Benchmark for WC-type ZrTe

Lattice constant a. Calculations give 3.806 Å with DFT (r2SCAN), 3.736 Å with DFT (PBEsol) and 3.795 Å with DFT (PBE). Measurements give 3.764 Å (295 K, powder X-ray diffraction).

Volume. Calculations give 24.41 Å³/atom with optB88-vdW, 24.25 Å³/atom with DFT (PBE), 23.92 Å³/atom with rev-vdW-DF2, 23.72 Å³/atom with hybrid DFT (HSE06), 24.07 Å³/atom with r²SCAN+D4, 23.87 Å³/atom with rMS-RPBEl, 24.33 Å³/atom with r²SCAN-L, 23.89 Å³/atom with vdW-DF-C09, 23.3 Å³/atom with DFT (PBEsol), 24.27 Å³/atom with DFT (r2SCAN), 24.21 Å³/atom with rSCAN, 22.95 Å³/atom with DFT (LDA), 23.32 Å³/atom with WC and 23.89 Å³/atom with optB86b-vdW. Measurements give 23.68 Å³/atom (diffraction) and 23.63 Å³/atom (diffraction).

Lattice constant c. Calculations give 3.868 Å with DFT (r2SCAN), 3.854 Å with DFT (PBEsol) and 3.89 Å with DFT (PBE). Experiment gives 3.86 Å (powder).